First-principles data

Crystal	Symmetry	System	Method	Remark	Result	lab value
vanadium(III) bromide	C2/m	no spin	r2SCAN+D3(BJ)	-	DOS within ~0.4 eV of EF 0.767 states/eV per atom; energy difference E − EFM (reference initialized as FM) 1002 meV per V atom	-
Sn3Br4I2	P-3m1	+2% biaxial strain in the (0001) plane, other dimensions held	HSE	-	calculated energy band gap 2.66 eV	-
half-Heusler TiPtGe	-	+2.4% shear strain between [001] and [110]	SCAN+rVV10	-	hole effective mass mh* harmonically averaged over directions 0.606 m_0; total energy per atom referenced to zero strain 2.492 meV atom⁻¹; τ_shear 2.021 GPa	-
1T-tungsten disulfide	-	-	rev-vdW-DF2	-	DOS within ~0.2 eV of EF 0.414 states/eV per atom; mean magnitude of the group velocity on the Fermi surface 4.345 10⁵ m/s	-
hexagonal tungsten disilicide	-	-	r²SCAN	-	V/N 13.4 Å3/atom	WSi2 (I4/mmm): volume = 13.48 Å³/atom (diffraction)
TlSe-type In0.5Ga0.5Se	I4/mcm	+3.6% biaxial strain in the (001) plane, other dimensions held	PET-OMat-S (machine-learned potential)	-	total energy per atom referenced to zero strain 9.550 meV atom⁻¹; average in-plane stress (tensile positive) 1.445 GPa	-
GaAl3BP5	R3m	-	PET-MAD-S 1.6 (machine-learned potential)	-	V/N 18.7 Å3/atom	-
lithium azide	R-3m	+1.12% shear strain between [0001] and [1-100]	r²SCAN	-	calculated direct band gap 4.566 eV	-
RuAgF6	R-3	+2.4% uniaxial strain along [0001], other dimensions held	HSE	-	calculated energy band gap 2.47 eV	-
NaZnSeH	R-3m	-	r²SCAN	-	V/N 18.2 Å3/atom	-
MoTlOF2	Imma	C2/m order	BLYP	doubtful: it includes the strain energy of another functional's geometry	ΔHf -1.83 eV/atom	-
TaNbNiAl	F-43m	-	PET-OMat-S (machine-learned potential)	-	polycrystalline longitudinal elastic wave velocity vl 4.265 km s⁻¹; polycrystalline shear wave velocity 1.455 km s⁻¹; elastic-constant Debye temperature TD 196.5 K	-